Calculated properties

According to HSE06, Al₃Cu₂ (I4/mmm, #139) (under 4 GPa pressure) (remark: without LO-TO splitting) has a highest phonon wavenumber at q = 0 (without LO–TO splitting) of 305 cm^-1.
According to r2SCAN, ordered ZnS₀.₂₅Se₀.₇₅ (Cm, #8) ((001) in-plane biaxial strain of -1%) (remark: without LO-TO splitting) has a highest phonon wavenumber at q = 0 (without LO–TO splitting) of 307 cm^-1.
According to PBEsol, Sc₂MoAl₃ (R3̄m, #166) (remark: without LO-TO splitting) has a highest phonon wavenumber at q = 0 (without LO–TO splitting) of 454 cm^-1.
At the r2SCAN level, MoSbF₆ (R3̄, #148) (remark: without LO-TO splitting) shows a highest phonon wavenumber at q = 0 (without LO–TO splitting) of 549 cm^-1.
At the PBEsol level, Sr₂GaTaO₆ (I4/m, #87) (remark: without LO-TO splitting) shows a highest phonon wavenumber at q = 0 (without LO–TO splitting) of 836 cm^-1.
At the HSE06 level, ordered Ga₀.₅Al₀.₅P₀.₇₅Sb₀.₂₅ (P3m1, #156) (remark: without LO-TO splitting) shows a highest phonon wavenumber at q = 0 (without LO–TO splitting) of 441 cm^-1.
According to HSE06, InAl4N2As3 (I-4m2) (remark: without LO-TO splitting) has a highest phonon wavenumber at q = 0 (without LO–TO splitting) of 555 cm^-1.
According to PBEsol, TiNbMoZn (P4mm, #99) (uniaxial strain ε = -2% along [001]) (remark: without LO-TO splitting) has a highest phonon wavenumber at q = 0 (without LO–TO splitting) of 284 cm^-1.
According to r2SCAN, SrLa₂Se₂F₄ (I4/mmm, #139) (in the unit cell of SrLa₂S₂F₄) (remark: without LO-TO splitting) has a highest phonon wavenumber at q = 0 (without LO–TO splitting) of 399 cm^-1.
At the PBEsol level, GaAlN2 (P3m1) (at 6 GPa) (remark: without LO-TO splitting) shows a highest phonon wavenumber at q = 0 (without LO–TO splitting) of 726 cm^-1.
At the r2SCAN level, La₂HfN (Immm, #71) (remark: without LO-TO splitting) shows a highest phonon wavenumber at q = 0 (without LO–TO splitting) of 471 cm^-1.
According to PBEsol, HfNb₂CN₂ (Immm, #71) (remark: without LO-TO splitting) has a highest phonon wavenumber at q = 0 (without LO–TO splitting) of 666 cm^-1.
At the r2SCAN level, WMo₂ (P1̄, #2) ((010) in-plane biaxial strain of -3%) (remark: without LO-TO splitting) shows a highest phonon wavenumber at q = 0 (without LO–TO splitting) of 282 cm^-1.
According to r2SCAN, MgAg₂Sn (P4/mmm, #123) (remark: without LO-TO splitting) has a highest phonon wavenumber at q = 0 (without LO–TO splitting) of 223 cm^-1.
According to PBEsol, V2CuGa (Pmmm) (remark: without LO-TO splitting) has a highest phonon wavenumber at q = 0 (without LO–TO splitting) of 294 cm^-1.
According to r2SCAN, Nb₂Mn₃Sn (R3̄m, #166) (remark: without LO-TO splitting) has a highest phonon wavenumber at q = 0 (without LO–TO splitting) of 376 cm^-1.
According to PBEsol, ordered Mg₀.₂₅Cd₀.₇₅S (C2/m, #12) (remark: without LO-TO splitting) has a highest phonon wavenumber at q = 0 (without LO–TO splitting) of 276 cm^-1.
At the HSE06 level, Y₂Sc₂AlN₅ (R3m, #160) (uniaxial strain ε = +2% along [11̄00]) (remark: without LO-TO splitting) shows a highest phonon wavenumber at q = 0 (without LO–TO splitting) of 681 cm^-1.
At the SevenNet-l3i5 (machine-learned potential) level, TiAu₂Ga (P6₃/mmc, #194) (remark: without LO-TO splitting) shows a highest phonon wavenumber at q = 0 (without LO–TO splitting) of 189 cm^-1.
At the PET-OMAD-S (machine-learned potential) level, ordered Hg₀.₈Mg₀.₂Se₀.₂Te₀.₈ (R3m, #160) (remark: without LO-TO splitting) shows a highest phonon wavenumber at q = 0 (without LO–TO splitting) of 251 cm^-1.
At the r2SCAN level, CaHOF (R3m, #160) ((0001) in-plane biaxial strain of +0.8%) (remark: without LO-TO splitting) shows a highest phonon wavenumber at q = 0 (without LO–TO splitting) of 3667 cm^-1.
At the PBEsol level, Y₃AgZn₂ (P4/mmm, #123) (remark: without LO-TO splitting) shows a highest phonon wavenumber at q = 0 (without LO–TO splitting) of 151 cm^-1.
According to PBEsol, Mg₃Nb₂ (R3̄m, #166) (remark: without LO-TO splitting) has a highest phonon wavenumber at q = 0 (without LO–TO splitting) of 262 cm^-1.
According to SevenNet-l3i5+D3(BJ) (machine-learned potential), CdSbO2F (P21/m) (remark: without LO-TO splitting) has a highest phonon wavenumber at q = 0 (without LO–TO splitting) of 637 cm^-1.
According to optB88-vdW, ordered W₀.₅Mo₀.₅Al (Pmmm, #47) (remark: without LO-TO splitting) has a highest phonon wavenumber at q = 0 (without LO–TO splitting) of 371 cm^-1.
According to PBEsol, Sc₂Hf₂O₅Se₂ (I4/mmm, #139) (remark: without LO-TO splitting) has a highest phonon wavenumber at q = 0 (without LO–TO splitting) of 844 cm^-1.
At the r²SCAN+D3(BJ) level, ZnPSeS₂ (C2/m, #12) (remark: without LO-TO splitting) shows a highest phonon wavenumber at q = 0 (without LO–TO splitting) of 565 cm^-1.
According to PET-OMAD-S+D3(BJ) (machine-learned potential), CdI2-type HfS₂ (under 4 GPa pressure) (remark: without LO-TO splitting) has a highest phonon wavenumber at q = 0 (without LO–TO splitting) of 356 cm^-1. Measurements on HfS2 (1T, P-3m1) at ambient pressure find a highest zone-centre phonon of 337.4 cm⁻¹ (single crystal, 300 K, Raman scattering).
At the MACE-MPA-0 (machine-learned potential) level, ordered W₁.₅Mo₀.₅SiC₃ (P3m1, #156) (remark: without LO-TO splitting) shows a highest phonon wavenumber at q = 0 (without LO–TO splitting) of 675 cm^-1.
At the SOGGA level, PdIn (Pm3̄m, #221) (uniaxial strain ε = +1.5% along [111]) (remark: without LO-TO splitting) shows a highest phonon wavenumber at q = 0 (without LO–TO splitting) of 156 cm^-1.
According to HSE06, Ti3Ir2Pt (P4/mmm) (-2.4% biaxial strain in the (001) plane) (remark: without LO-TO splitting) has a highest phonon wavenumber at q = 0 (without LO–TO splitting) of 308 cm^-1.
According to r2SCAN, antiperovskite Sr₃SnO (Pm3̄m, #221) (+1.6% strain along the [001] axis, no transverse cell relaxation) (remark: without LO-TO splitting) has a highest phonon wavenumber at q = 0 (without LO–TO splitting) of 251 cm^-1.